Calculated properties

Within DFT (r2SCAN), CdGeN2 (Pmc2_1, No. 26) is found to have a mean atomic volume of 13.1 A^3/atom. Within DFT (r2SCAN), Y4Ge2N (I4/mmm) is found to have a mean atomic volume of 22.8 A^3/atom. Within r²SCAN+rVV10, Hf3N2 (P6_3mc, No. 186) is found to have a mean atomic volume of 13.8 A^3/atom. Bi7Ga16AsS32 (I4, No. 79) was studied in r²SCANh, where its mean atomic volume equals 24.6 A^3/atom. Within r²SCANh, PbZn15Ta8N24 (P1, No. 1) is found to have a mean atomic volume of 12.9 A^3/atom. Within DFT (r2SCAN), Zr5Ru19P12 (P-62m) is found to have a mean atomic volume of 14.2 A^3/atom. AgMg2AlS4 (Pmn2_1, No. 31) was studied in DFT (r2SCAN), where its mean atomic volume equals 22.0 A^3/atom. Within DFT (r2SCAN), Na4F3 (R-3m, No. 166) is found to have a mean atomic volume of 15.0 A^3/atom. Mn2Sc2O7 (Fd-3m) was studied in DFT (r2SCAN), where its mean atomic volume equals 10.0 A^3/atom. In experiments on CeRhSb (Pnma), the volume is 22.42 Å³/atom (293 K, diffraction). Within DFT (r2SCAN), CeRhSb (Pnma, No. 62) is found to have a mean atomic volume of 22.6 A^3/atom. CaPdSn2 (Cmcm) was studied in DFT (r2SCAN), where its mean atomic volume equals 23.2 A^3/atom. Within DFT (r2SCAN), Cd2TeO5 (C2/c, No. 15) is found to have a mean atomic volume of 12.9 A^3/atom. In the lab, Ba2CdSe3 (Pnma) shows a volume of 30.79 Å³/atom (diffraction). Within DFT (r2SCAN), Ba2CdSe3 (Pnma, No. 62) is found to have a mean atomic volume of 31.7 A^3/atom. Within DFT (r2SCAN), Zr7Ta8VC16 (P-1, No. 2) (spin polarization neglected) is found to have a mean atomic volume of 11.8 A^3/atom. Within DFT (r2SCAN), SrNb2O4 (Pbcm, No. 57) is found to have a mean atomic volume of 13.4 A^3/atom. Within r²SCAN+U, Cu32Cd15CrO64 (C2) is found to have a mean atomic volume of 10.6 A^3/atom. Within DFT (r2SCAN), CaHo2ZrN4 (Fmm2, No. 42) is found to have a mean atomic volume of 13.9 A^3/atom. Within r²SCAN+rVV10, Ag2PbHgSeS3 (Cm, No. 8) is found to have a mean atomic volume of 25.8 A^3/atom. Within DFT (r2SCAN), anti-CdI2-type Ti2O (spin polarization neglected) is found to have a mean atomic volume of 12.1 A^3/atom. Within DFT (r2SCAN), Ir2Ge3 (R-3c, No. 167) is found to have a mean atomic volume of 18.0 A^3/atom. In experiments on Li3TaO4 (P2/c), the volume is 9.40 Å³/atom (diffraction). Within DFT (r2SCAN), Li3TaO4 (P2/c, No. 13) is found to have a mean atomic volume of 9.3 A^3/atom. Pd3Cu3Ga2 (Pmmm) was studied in DFT (r2SCAN), where its mean atomic volume equals 13.4 A^3/atom. Zr2TiO6 (P4_2/mnm, No. 136) was studied in DFT (r2SCAN), where its mean atomic volume equals 12.0 A^3/atom. Within DFT (r2SCAN), Zr8ON2 (C2/m) is found to have a mean atomic volume of 17.5 A^3/atom. LiMn(PO4)F (P-1) was studied in r²SCAN+U, where its mean atomic volume equals 10.8 A^3/atom. Within r²SCAN+rVV10, Ag5Hg4P8Cl5 (C2/m, No. 12) is found to have a mean atomic volume of 21.8 A^3/atom. Within r²SCAN+rVV10, Sr4Sb2O (I4mm) is found to have a mean atomic volume of 30.2 A^3/atom. Within DFT (r2SCAN), TiNiAs (Pnma, No. 62) is found to have a mean atomic volume of 13.6 A^3/atom. Within DFT (r2SCAN), Co2Ni14Si16C (P1, No. 1) (spin polarization neglected) is found to have a mean atomic volume of 11.8 A^3/atom. Sr3CaTi4O12 (C2, No. 5) was studied in r²SCAN+rVV10, where its mean atomic volume equals 11.7 A^3/atom. Ca12Bi7AlGe12O48 (R-3, No. 148) was studied in r²SCANh, where its mean atomic volume equals 13.2 A^3/atom. Within DFT (r2SCAN), Ti2VIn (P4/mmm, No. 123) is found to have a mean atomic volume of 17.4 A^3/atom.